Simulation summary

Crystal	Symmetry	Case	Method	Remark	Result	expt.
hydroxylated α-cristobalite SiO2(101) with 4.9 single silanols per nm²	-	reaction Ge-O-H* + HfCl4 → Ge-O-HfCl3* + HCl (next cycle's ligand exchange; following O-H* + GeCl4 → O-GeCl3* + HCl and then O-GeCl3* + H2O → O-GeCl2(OH)* + HCl and then O-GeCl2(OH)* + H2O → O-GeCl(OH)2* + HCl and then O-GeCl(OH)2* + H2O → O-Ge(OH)3* + HCl; the grafted Ge is bonded to one O of the surface), 1.63 nm² cell	RPBE//r²SCAN+rVV10	r2SCAN+rVV10 missed its lab check on barriers	activation barrier relative to the adsorbed state 0.85 eV; apparent activation energy (TS relative to the separated reactants) 0.70 eV; energy barrier of the reverse surface reaction, from adsorbed products 0.26 eV; overall activation energy, largest rise from any state to a later one, with desorption included 0.85 eV	-
Au6/MoS2 monolayer, freestanding, with 1 in 16 top S atoms vacant	-	lowest form found, unreacted with the surface	HSE06+D3(BJ)//r²SCAN+rVV10	the same calculation in r2SCAN+rVV10 missed its lab check	cohesive energy per atom of the adsorbed cluster, including its bonding to the surface, vs. free atoms (positive = bound) 2.59 eV	-
shorted FeCAP made of (001)-oriented Pca21 Hf0.5Zr0.5O2 and Mo(110) electrodes	-	8 cation planes thick, ordered alloy, bcc Mo strained to fit the film, abrupt single-domain model, polarization counted from cubic fluorite, polarized from bottom to top, with one O vacancy between cation planes 1 and 2 from the bottom, on a site that is fourfold in the bulk, one per 79 Å², neutral cell	PBEsol on r²SCAN+rVV10 geometries	not checked against measurements; the defect is spread over several sites	E_f(vacancy) (vs. O2 at 0 K, uncorrected) 5.55 eV	-
monoclinic AlBr3	P21/c	-	rev-vdW-DF2	-	mean atomic volume 33.2 Å^3/atom	volume 33.86 Å³/atom (diffraction)
bare Cu(111) surface	-	Br atom (in BBr2; bonded to B, and to Cu of the surface) of reacted BBr3 (split into BBr2 (on Cu) and Br (on Cu)), coverage 1.14 per nm²	r²SCAN+rVV10	other products may be lower	Br-B bond distance 2.02 Å; Br–Cu bond length to the surface 2.84 Å; height relative to the topmost heavy atom of the surface before adsorption 2.6 Å	-
gas-phase reaction Mo(MeCp)(CO)(NO) + Si(NH2)4 → MoH(NHSi(NH2)3)(MeCp)(CO)(NO)	-	second reactant: a molecular model of an amino group; surface modeled: silicon nitride	ωB97X-D3(BJ)	-	q(Mo) (Hirshfeld, reactant 1) 0.43 e; H–N interatomic distance for the bond undergoing reaction in the second reactant 1.01 Å; Mayer bond order (MBO) of the reactive H–N bond in the second reactant 0.95	-
gas-phase reaction SnCl → Sn + Cl	-	-	a collision-limit estimate on ωB97M(2)//PBE0-D3(BJ)	not checked against measurements; spin-orbit coupling is treated only roughly	log10 of the upper limit to the high-pressure-limit rate constant (s⁻¹) at 200 °C -25.8; log10 of the upper limit to the high-pressure-limit rate constant (s⁻¹) at 300 °C -18.8; log10 of the upper limit to the high-pressure-limit rate constant (s⁻¹) at 400 °C -13.9	-
bare, unpassivated amorphous InGaZnO4	-	C atom (bonded to O, and to O and Ga of the surface) of intact adsorbed CO, coverage 0.86 per nm²	HSE06 ΔSCF on r²SCAN+rVV10 geometries	not checked against measurements; one small patch, and a learned potential made the glass; a bond of the surface opens	ΔBE(C 1s) vs. C bonded to O in CO(g) -3.45 eV	-
gaseous MoOBr⁻	-	triplet, anion of: bromooxomolybdenum	ωB97X-D3(BJ)	a ground state's spin is unsure	Hirshfeld charge of the molybdenum atom -0.12 e; Hirshfeld charge of the oxygen atom -0.47 e; Hirshfeld charge of the bromine atom -0.42 e; Hirshfeld atomic spin population of molybdenum 2.00; Hirshfeld atomic spin population of oxygen -0.04; Hirshfeld atomic spin population of bromine 0.05	-
a-InGaO (In:Ga = 1:5)	-	O atom (bonded to 1 In and 2 Ga at 1.87 to 2.11 Å) (the higher in coupling of 2 such), defect-free, quenched sample 1	r²SCAN with semicore states	such values missed their lab check; a learned potential made the glass	oxygen-17 quadrupolar coupling C_Q 5.29 MHz	-
interstitial H at the metastable form of the coincidence interface of RuAl(110) with O-terminated α-quartz SiO2(0001)	-	one solute atom per 1.26 nm², matched at 10:6 surface cells, rotated by 0°, SiO2 strained by 1.1% and -1%	RPBE	the same calculation in r2SCAN missed its lab check; an idealized interface, with no sites tried inside the SiO2; the partner has distorted; the clean interface may be only metastable; the host has moments that may be an artifact; the interface was relaxed in a higher electronic state; the conductor would break within itself first; the fracture surfaces are metastable; the bare oxygen-rich face may have a lower form	change in Griffith work of interfacial separation per solute atom (Rice-Wang, negative if embrittling), solute on the RuAl fracture surface 0.11 eV	-
antipolar orthorhombic (Pbca) Hf0.5Zr0.5O2 co-doped with 12.5 cat.% La and 12.5 cat.% Nb	-	stress-free, one quasi-random Hf12Zr12La4Nb4O64 cell	PBEsol	not checked against measurements	shortest axis of the pseudocubic unit cell 5.072 Å; intermediate pseudocubic lattice parameter 5.124 Å; length of the longest pseudocubic cell edge 5.270 Å	-
BPSG oxide with atomic ratios B/Si = 3/14 and P/Si = 2/14 (simulation cell Si28B6P4O75)	-	reaction Si-O + HF → Si-F + H-O of one molecule with one Si-O bond, at one 1.61 Å bond picked as typical, with the attacked Si bonded to 4 O, and the leaving O to 2 Si at an angle of 137° to the bond, in the product	r²SCAN+rVV10	the glass is a bond-switching model	Bader effective charge of the Si being attacked 3.27 e; Bader effective charge of the departing O atom -1.45 e; Bader effective charge of the F atom originating from the molecule -0.85 e; Bader charge on the transferred H atom 0.65 e	-
GaAs (F-43m) with Si on 6.25% of the Ga sites (1.4×10²¹ cm⁻³)	-	periodic array of neutral dopants, at the undoped r2SCAN lattice	r2SCAN	not checked against measurements; rough, as the carriers share unlike valleys	theoretical shift in band-gap energy when only the dopants' lattice strain is included -0.043 eV	-
bare Ru(0001) surface	-	C atom (bonded to 2 H, C and S) of intact adsorbed BuSH, coverage 0.99 per nm²	PBEsol ΔSCF on r²SCAN+rVV10 geometries	not checked against measurements; at best metastable, as a reacted form is lower	core-level C 1s binding-energy shift (relative to C bonded to 2 H, C and S in gaseous BuSH, after adding the adsorbate-free surface's work function) -1.25 eV	-
gas-phase dissociative ionization e⁻ + AlMe2(CH2tBu) → AlMe(CH2tBu)⁺ + CH3 + 2 e⁻	-	-	r²SCAN-D4//ωB97X-D3(BJ)	not checked against measurements	thermodynamic threshold (T = 0 K) 9.03 eV	-
H + VOCl3 → HCl + VOCl2 (abstraction, gas phase)	-	-	CCSD(T)//ωB97X-D3(BJ)	the same calculation in ωB97M-V missed its lab check on activation energies; a lower saddle may exist; its basis overbinds saddles with such heavy atoms, so the barrier is probably too low	activation enthalpy at 298 K relative to the separated reactants on the doublet surface 22.7 kJ mol⁻¹	-
gaseous Te(SiMe3)Cl	-	name: chloro(trimethylsilyl)tellurium	PBE0-D3(BJ)//ωB97X-D3(BJ)	not checked against measurements	first vertical ionization energy 8.04 eV; IP_ad 7.82 eV; vertical EA 0.67 eV; adiabatic electron affinity EA_ad 1.74 eV; vertical detachment energy of the anion 2.81 eV	-
gaseous Ni(dmae)2	-	dmae: 2-dimethylaminoethoxo	ωB97M-V//PBE0-D3(BJ)	a ground state's spin is unsure	spin multiplicity 2S+1 of the electronic ground state 1	-
EI fragmentation TeCl + e⁻ → Cl⁺ + Te + 2e⁻ in the gas phase	-	-	CCSD(T)//ωB97X-D3(BJ)	not checked against measurements	thermodynamic threshold (T = 0 K) 15.46 eV	-
near-interface oxygen vacancy in a-Al2O3/a-InGa3Zn2O8	-	1.2 Å into the amorphous Al2O3 from interface 1, at a site bonded to 2 Al + 1 Ga	HSE06	one site in one model; one charge is only metastable; a nearby site is lower; a lower state of another sort isn't counted; includes a wider rearrangement of the stack; not converged with the cell's size; a lower structure may be missing; this method missed its lab check	E_t − E_v (+2/+1), a-InGa3Zn2O8 3.53 eV; CTL (+2/+1) depth below the a-InGa3Zn2O8 CBM -0.67 eV; E_t − E_v (+2/+1), a-Al2O3 3.25 eV; CTL (+2/+1) depth below the a-Al2O3 CBM 2.19 eV; E_t − E_v (+2/0), a-InGa3Zn2O8 3.11 eV; CTL (+2/0) depth below the a-InGa3Zn2O8 CBM -0.25 eV	-
gas-phase dissociative electron attachment e⁻ + RuCpEt(CO)2 → RuCpEt(CO)⁻ (rearranged) + CO	-	-	ωB97M-V//ωB97X-D3(BJ)	not checked against measurements	thermodynamic threshold (T = 0 K) 0.68 eV	-
polar o-Hf0.5Zr0.5O2 with 6.25% of the cations replaced by Dy and 1.56% of the O sites left vacant as compensation	-	stress-free, one quasi-random Hf15Zr15Dy2O63 cell, uniform polarization reversal with oxygen crossing the cation planes, through Pbcm	PBEsol	the same calculation in r2SCAN+rVV10 missed its lab check; real films switch at far lower fields	forward intrinsic coercive field (maximum-slope estimate from the switching path) 17.5 MV/cm; E_c (intrinsic, max. path slope, backward) 16.5 MV/cm	-
cassiterite (SnO2)	-	Mo_Sn center, charge +2, no free-carrier scattering, 1e20 defects/cm³, averaged over directions	PBEsol (partly with r²SCAN force constants) + T-matrix and Boltzmann transport	the same calculation in r2SCAN missed its lab check on dopants that give free carriers; the defect's scattering is probably a little low; the change in the bonds probably reaches beyond the atoms calculated	phonon thermal conductivity at 300 K with mean free paths limited to 20 nm by boundary scattering 8.85 W m-1 K-1; phonon thermal conductivity at 300 K with mean free paths limited to 100 nm by boundary scattering 14.9 W m-1 K-1; phonon thermal conductivity at 300 K with mean free paths limited to 1000 nm by boundary scattering 21.9 W m-1 K-1	-